Simulation summary

tetragonal zircon BiVO4 (space group I41/amd), -0.8% biaxial strain in the (001) plane / r2SCAN (remark: without LO-TO splitting) / highest phonon wavenumber at q = 0 (without LO–TO splitting) 884 cm^-1 [lab value: unstrained BiVO4 (I41/amd): highest zone-centre phonon 858 cm⁻¹ (Raman)]
BaCdO2 (space group #152) / MACE-MPA-0 (machine-learned potential) / mean atomic volume 20.6 Å3/atom [lab value: BaCdO2 (Pnma): volume 16.86 Å³/atom (diffraction)]
LaSb2O4Br (space group #123) / LDA / θD from elastic constants 335.4 K
LaPdGe2Si (space group #107), +2% biaxial strain in the (100) plane / MS2 / density of states within about 0.2 eV of the Fermi energy 0.254 states/eV per atom
LaScO3 (space group P-6m2) / r2SCAN / mean atomic volume 18.6 Å3/atom [lab value: LaScO3 (Pnma): volume 13.31 Å³/atom (diffraction)]
BaAu (space group #194) / HSE03 / theoretical bandgap 0.00 eV
B4N3P (space group #6) / HSE06 / electron effective mass 0.41 m0
V6Mo3ZnRu2 (space group #71) / PBEsol / minimum optical phonon frequency ω_min at the Γ point (imaginary modes negative) 134.5 cm^-1
TiAgCu4 (space group #216) / PET-MAD-S 1.6 (machine-learned potential) / enthalpy of formation -0.06 eV atom⁻¹
LuZnPO (space group #166), on the lattice of LaZnPO / SCAN+rVV10 / theoretical bandgap 0.94 eV
HfNb2N (space group #129) / OFR2 / enthalpy of formation -0.95 eV atom⁻¹
Cd7SeTe6 (space group R3m) / r2SCAN / minimum optical phonon frequency ω_min at the Γ point (imaginary modes negative) 16.74 cm^-1 / orientation-averaged phonon thermal conductivity at 300 K 4.354 W m-1 K-1 / lattice thermal conductivity perpendicular to the c axis at 300 K 4.374 W m-1 K-1 / phonon thermal conductivity along the c-axis at 300 K 4.313 W m-1 K-1 / directionally averaged lattice thermal conductivity at 300 K without isotope scattering 4.413 W m-1 K-1
Ga4N3As (space group #25) / MS0 / mean atomic volume 13.7 Å3/atom
Y2C electride, +1.6% biaxial strain in the (0001) plane / HSE12s / density of states within about 0.2 eV of the Fermi energy 0.613 states/eV per atom / ⟨vF⟩ 2.053 10⁵ m/s / E_strain 7.247 meV per atom / half-trace of the in-plane stress tensor (compression negative) 3.113 GPa
La2Sc2Ge2N (space group #139) / rSCAN / mean atomic volume 22.1 Å3/atom
Ca3GeO5 (space group #215) / rVV10 / electron effective mass 0.41 m0